DFT results

Task: estimate the PBEsol against the same mixture result for Mg3TeSe2 in R3m (compare: mixture).
Answer: energy in PBEsol above the mixture of its competing phases 51 meV per atom

Task: estimate the DD-r2SCANH with spin-orbit coupling result for LaTiSbO6 in P312.
Answer: theoretical band gap 5.64 eV

Q: What does r2SCAN+U give for Na2NiF5 in Immm?
A: The volume is 12.5 Å³/atom.

Task: estimate the DFT (PBE) result for orthorhombic ZnGeN2 in Pna21.
Answer: volume 11.7 Å³/atom
When it is measured, the volume is 11.40 Å³/atom (diffraction).

Task: estimate the r2SCAN+rVV10 result for Ge2W5As2Te10 in P-6m2.
Answer: density 8.56 g/cm³, energy above competing phases 45 meV/atom and cohesive energy 4.34 eV/atom

Q: What does r2SCAN+U+rVV10 give for brownmillerite-type Sr2MnGaO5?
A: The net magnetic moment is 0.00 μB/atom.

Q: What does DFT (PBE) give for CeCoB4 in Cmmm?
A: The net magnetic moment is 0.00 μB/atom.

Q: What does r2SCAN meta-GGA give for calcium metaborate in C2 (no spin)?
A: The density is 3.30 g/cm³ and the cohesive energy is 6.57 eV/atom.
When CaB2O4 (calciborite, Pccn) is measured, the density is 2.885 g/cm³ (X-ray density).